Calculated properties

According to r2SCAN meta-GGA, K3Na2LiTeO6 in #9 (remark: without LO-TO splitting) has a highest phonon wavenumber at q = 0 (without LO–TO splitting) of 660 cm⁻¹.
According to r2SCAN meta-GGA, ZnGaON in #26 (300 K) has an upper cut-off frequency enclosing 50% of the integrated spectral thermal conductivity κ(ω) of 67 cm⁻¹ and an upper cut-off frequency enclosing 90% of the integrated spectral thermal conductivity κ(ω) of 171 cm⁻¹.
At the r2SCAN meta-GGA level, filled skutterudite ThFe4P12 shows an E_hull of 0.0 meV atom⁻¹, a cohesion energy of 4.44 eV atom⁻¹, a calculated density of 5.83 g/cm³ and a SOC-corrected formation energy of -0.603 eV atom⁻¹.
At the r2SCAN meta-GGA level, SrAlSi in #187 shows a mean force-constant self-term for Sr of 67 N/m, a mean force-constant self-term for Al of 119 N/m and a mean force-constant self-term for Si of 121 N/m.
At the r2SCAN meta-GGA level, La4O4Se3 in #38 (600 K) shows a median mean free path of heat carriers of 11 nm, a median heat-carrier speed of 2.3 km/s and a median relaxation time τ of the heat carriers of 5.0 ps.
At the r2SCAN+rVV10 level, brannerite-type MgV2O6 in C2/m (at 600 K) shows a lattice contribution to the thermal conductivity parallel to a of 3.9 W/mK, a κph ∥ b of 6.3 W/mK and a lattice thermal conductivity along the c axis of 2.5 W/mK.
According to HSE06 with spin–orbit coupling, n-type carriers in Ag2CdSiTeS3 in #8 has a 900 K Seebeck coefficient when doped to 1e+18 carriers per cubic centimeter of -436 uV/K, a 900 K Seebeck coefficient when doped to 1e+19 carriers per cubic centimeter of -244 uV/K and a 900 K Seebeck coefficient when doped to 1e+20 carriers per cubic centimeter of -94 uV/K.
According to r2SCAN meta-GGA, Ca7IrN6 in #72 has a single-axis rms displacement u_rms (Ca, 0 K) of 0.048 Å, a single-axis rms displacement u_rms (Ir, 0 K) of 0.029 Å and a single-axis rms displacement u_rms (N, 0 K) of 0.060 Å.
At the r2SCAN meta-GGA level, K4GeO4 in #2 shows a static relative permittivity of 7.
According to r2SCAN+U, YMnAlO5 in Pbam (at 300 K) has a lattice thermal conductivity of 15 W/mK, a κL (isotopically pure) of 15 W/mK, a lattice thermal conductivity at a grain size of 100 nm of 8.2 W/mK, a phonon thermal diffusivity of 5.4 mm²/s, a ρc_v of 2.77 MJ/(m³ K) and a Cv-weighted anharmonic phonon linewidth as % of frequency of 1.0.
According to r2SCAN with spin–orbit coupling, holes in Mg2TiSnO6 in R3 has a maximum power factor divided by relaxation time at room temperature of 30 ×10¹⁰ W/(m K² s), a maximum power factor divided by relaxation time at 600 K of 38 ×10¹⁰ W/(m K² s) and a maximum power factor divided by relaxation time at 900 K of 38 ×10¹⁰ W/(m K² s).
At the r2SCAN meta-GGA level, TiNiSi-type YPdAl shows a temperature coefficient of resistance (TCR) at room temperature of 0.36 % per K, a resistivity ρ at T = 77 K of 6.0 μΩ-cm, an electrical resistivity ρ at room temperature of a 8 nm wire oriented along the most favourable of the three axes of 39 μΩ-cm, a current-weighted MFP at room temperature of 6.3 nm, a Drude relaxation time at room temperature of 12 fs and an electronic thermal conductivity from the Wiedemann–Franz law at room temperature of 21 W/mK.
According to r2SCAN+rVV10, InAsS3 in #36 has an E_hull of 40 meV atom⁻¹, a cohesion energy of 3.42 eV atom⁻¹ and a calculated density of 4.36 g/cm³.
At the r2SCAN meta-GGA level, Nb5S4 in I4/m shows a formation energy of -1.0 eV atom⁻¹.
At the r2SCAN meta-GGA level, Li3NbO4 in P2/c shows a cell volume per atom of 9 Å3/atom. Experimentally, Li3NbO4 (C2/m) has a volume of 9.48 Å³/atom (300 K, diffraction).
At the r2SCAN+U+rVV10 level, CdI2-type TiCl2 (300 K) shows an upper cut-off frequency enclosing 50% of the integrated spectral thermal conductivity κ(ω) of 68 cm⁻¹ and an upper cut-off frequency enclosing 90% of the integrated spectral thermal conductivity κ(ω) of 122 cm⁻¹.